Benchmark for cadmoselite (CdSe)

### Shear modulus
| source | value | notes |
|---|---|---|
| PBE+D3(BJ) | 13.36 GPa | calculated |
| HSE | 16.11 GPa | calculated |
| r2SCAN+D3(BJ) | 14.36 GPa | calculated |
| PBE+SOC | 14.67 GPa | calculated |
| HSEsol | 16.6 GPa | calculated |
| PBE0 | 16.3 GPa | calculated |
| r²SCAN | 14.87 GPa | calculated |
| PET-OMat-S (machine-learned potential) | 15.83 GPa | calculated |
| PET-MAD-S 1.6 (machine-learned potential) | 16.19 GPa | calculated |
| r2SCAN0 | 16.3 GPa | calculated |
| GGA-PBEsol | 14.81 GPa | calculated |
| revTPSS | 13.5 GPa | calculated |
| DFT-LDA | 15.56 GPa | calculated |
| GGA-PBE | 14.68 GPa | calculated |
| experiment | 15.3 GPa | - |
| experiment | 15 GPa | polycrystal, 298 K |
| experiment | 15.29 GPa | polycrystal, 295 K, from pulse-echo speeds of sound |

### C33
| source | value | notes |
|---|---|---|
| DFT-LDA | 90.68 GPa | calculated |
| GGA-PBE | 73.65 GPa | calculated |
| B3LYP | 76.1 GPa | calculated |
| SevenNet-0+D3(BJ) (machine-learned potential) | 74.36 GPa | calculated |
| HSEsol | 87.7 GPa | calculated |
| optB88-vdW | 75.8 GPa | calculated |
| r²SCAN | 82.22 GPa | calculated |
| LAK | 62.36 GPa | calculated |
| PBE+D4 | 79.21 GPa | calculated |
| HSE | 81.2 GPa | calculated |
| PBE0 | 82 GPa | calculated |
| revPBE+D3 | 72.54 GPa | calculated |
| rVV10 | 73.4 GPa | calculated |
| GGA-PBEsol | 82.37 GPa | calculated |
| experiment | 83.55 GPa | hexagonal, single crystal, 298 K |
| experiment | 83.6 GPa | hexagonal, single crystal, constant electric field |

### Thermal expansion at 300 K
| source | value | notes |
|---|---|---|
| PET-OMAD-S (machine-learned potential) | 4.075 10⁻⁶/K | calculated |
| r2SCAN+rVV10 | 3.2 10⁻⁶/K | calculated |
| r²SCAN | 3.824 10⁻⁶/K | calculated |
| GGA-PBEsol | 3.408 10⁻⁶/K | calculated |
| experiment | 3.8 10⁻⁶/K | 300 K |